First-principles data

We ran optB88-vdW on NiCo₂TiO₆ (space group R3) (remark: doubtful: it includes the strain energy of another functional's geometry) and found that its formation energy from the elements is -1.9 eV atom⁻¹. We ran PBE0 on potassium hexafluorobromate (KBrF₆) (space group R-3m) and found that its calculated smallest valence-to-conduction band gap at the same k-point is 5.843 eV. We ran r²SCAN on Hf₂Fe₂Ir₂AlGa (space group P-4m2) and found that its strong optical absorption onset E_onset at 10 μm⁻¹ is 0.989 eV, its reflectance at 589 nm is 51.28 %, its real part of the complex refractive index at 589 nm is 4.365, its optical extinction coefficient at a wavelength of 589 nm is 2.656 and its real part of the complex refractive index at 193 nm is 1.935. When SrCdTi₂N₄ (space group P4mm) is calculated with r²SCAN, the electron effective mass is 0.39 m₀. We ran PET-OMat-S (machine-learned potential) on Mn₃Ge (space group Pm-3m) (+1.5% [001] uniaxial strain) and found that its ΔE vs. the undeformed cell is 0.843 meV/atom and its uniaxial stress (tension positive) is 1.479 GPa. When yttrium hexaboride (YB₆) (space group Pm-3m) (+3% [111] uniaxial strain) is calculated with DFT-LDA, the calculated band-gap energy is 0.0 eV. When ZnIn₂SnP₄ (space group Pmm2) is calculated with HSE, the calculated band-gap energy is 1.1 eV. We ran GW (G₀W₀@PBE) on LiTaSe2 (space group P63/mmc) (on the lattice of LiTaS2) and found that its calculated band-gap energy is 1.0 eV. We ran HSE on CaPdSb (space group P63/mmc) and found that its formation energy from the elements is -1.0 eV atom⁻¹. When half-Heusler TbPtBi is calculated with BEEF-vdW, the formation energy from the elements is -0.9 eV atom⁻¹. We ran r²SCAN on diplatinum silicide (Pt₂Si) (space group P-62m) ([1-100]–[11-20] shear strain: +3%) and found that its mean distance to the closest neighbouring atom is 2.404 angstrom, its shortest Pt–neighbor distance in the first coordination shell is 2.353 angstrom and its distance from Pt to its farthest first-shell neighbor is 2.874 angstrom. When V₃B₄ (space group Immm) is calculated with r²SCAN, the length of lattice vector a is 2.970 angstrom, the b-axis length is 3.029 angstrom, the lattice parameter c is 13.16 angstrom, the ρ is 5.500 g cm⁻³, the mean distance to the closest neighbouring atom is 1.952 angstrom and the shortest V–neighbor distance in the first coordination shell is 2.207 angstrom. Measurements on it find a = 2.982, b = 3.06, c = 13.225 Å (295 K, diffraction, on the paper's own axes) and a density of 5.5 g/cm³ (given as specific gravity). When Ti2CuAl2 (space group R3m) is calculated with EAM (force field), the C44 is 23.85 GPa, the Hill-averaged Poisson ratio is 0.349, the v_L (polycrystal) is 5.319 km s⁻¹, the transverse acoustic velocity v_T in polycrystalline form is 2.560 km s⁻¹ and the Θ_D (elastic) is 337.3 K. When MoCr₂Ge (space group Ama2) is calculated with GGA-PBEsol, the formation energy from the elements is -0.1 eV atom⁻¹. When Ag₂Ge₄O₉ (space group Pca2₁) is calculated with GGA-PBEsol, the Θ_D (elastic) is 328.5 K. When Cr2TiZr2N5 (space group R3m) is calculated with MACE-MPA-0 (machine-learned potential), the incompressibility is 231 GPa. When BaAgAsS4 (space group I-4) is calculated with r2SCANh, the calculated band-gap energy is 2.9 eV. When Ni3PdPt4Pb4 (space group I4mm) is calculated with GGA-PBEsol, the average DOS within approximately ±0.4 eV of the Fermi level is 0.763 states/eV per atom. We ran DFT-LDA on Ti2ZrCo3 (space group P4/mmm) and found that its C33 is 330.5 GPa, its C44 is 52.55 GPa, its Hill-averaged Poisson ratio is 0.364, its v_L (polycrystal) is 5.983 km s⁻¹, its transverse acoustic velocity v_T in polycrystalline form is 2.766 km s⁻¹ and its Θ_D (elastic) is 393.7 K. When BeCu₂SnSe₄ (space group C2) is calculated with PET-OMat-S (machine-learned potential), the mean atomic volume is 22 Å3/atom. We ran HISS on NiCo₄Ge₂ (space group R-3m) ((0001) biaxial strain, ε = -1.5%) and found that its average DOS within approximately ±0.2 eV of the Fermi level is 0.294 states/eV per atom, its DOS spin polarization near E_F is -21.60 % and its maximum site-projected spin moment is 1.813 μ_B. We ran DFT-LDA on Mg3Dy (space group Fm-3m) (remark: not the ground state) and found that its magnetic moment is 1.2 μ_B/atom. We ran GGA-PBEsol on MgCo₂AsP (space group I4mm) and found that its average DOS within approximately ±0.2 eV of the Fermi level is 0.629 states/eV per atom. We ran GGA-PBEsol on Nb2CrB6 (space group P6/mmm) and found that its ρ is 6.470 g cm⁻³, its mean distance to the closest neighbouring atom is 1.949 angstrom, its length of lattice vector a is 5.280 angstrom, its lattice parameter c is 3.218 angstrom and its ⟨d_NN⟩ (Nb site, 12-fold coordination) is 2.395 angstrom. When Pb₂Sn₄CdHgTe₈ (space group Fmmm) is calculated with GGA-PBEsol, the calculated band-gap energy is 0.0 eV. We ran r²SCAN on Nb₆Cr₅Ni (space group Immm) (same cell size and shape as Nb₆Mo₅Ni) and found that its incompressibility is 129 GPa. When calcium sulphate (CaSO₄) (space group I4₁/a) is calculated with PBEsol+D3(BJ), the calculated band-gap energy is 6.1 eV. We ran GGA-PBEsol on CuAgC₄N₆ (space group Amm2) ((001) biaxial strain, ε = -1%) and found that its mean atomic volume is 14 Å3/atom. When BaSnCuSe₃ (space group P2₁/m) is calculated with GGA-PBEsol, the formation energy from the elements is -0.9 eV atom⁻¹. When NbMn₂Te₆ (space group C2/m) is calculated with rVV10, the lowest ω_opt(Γ) (< 0 if imaginary) is -42.63 cm⁻¹. When PtNi2Ge (space group I-4m2) is calculated with MACE-MPA-0 (machine-learned potential), the formation energy from the elements is -0.3 eV atom⁻¹. When Y₄AsSb₃ (space group Cmmm) is calculated with HSE, the calculated band-gap energy is 0.0 eV.